compound, symmetry, case, functional, remark, ionization energy [eV], lab value
3R-tungsten disulfide, R3m, "two-dimensional crystal, number of layers: 4", DFT (PBE), doubtful, 4.92, "WS2 (R3m): ionisation energy 5.74 eV (film, 1 layer)"
rock-salt lead selenide (0 0 1), -, thickness t = 9.2 Å, HSE06@PBE, -, 4.78, -
antimony telluride (Sb2Te3), R-3m, "two-dimensional crystal, 1L", HSE06+D3(BJ), -, 5.12, -
zinc-blende CdS, F-43m, "(110) surface, 8.3 Å film", DFT (PBE), -, 6.01, "CdS (phase not stated): ionisation energy 6.7 eV (single crystal, (110) face, 1x1 surface)"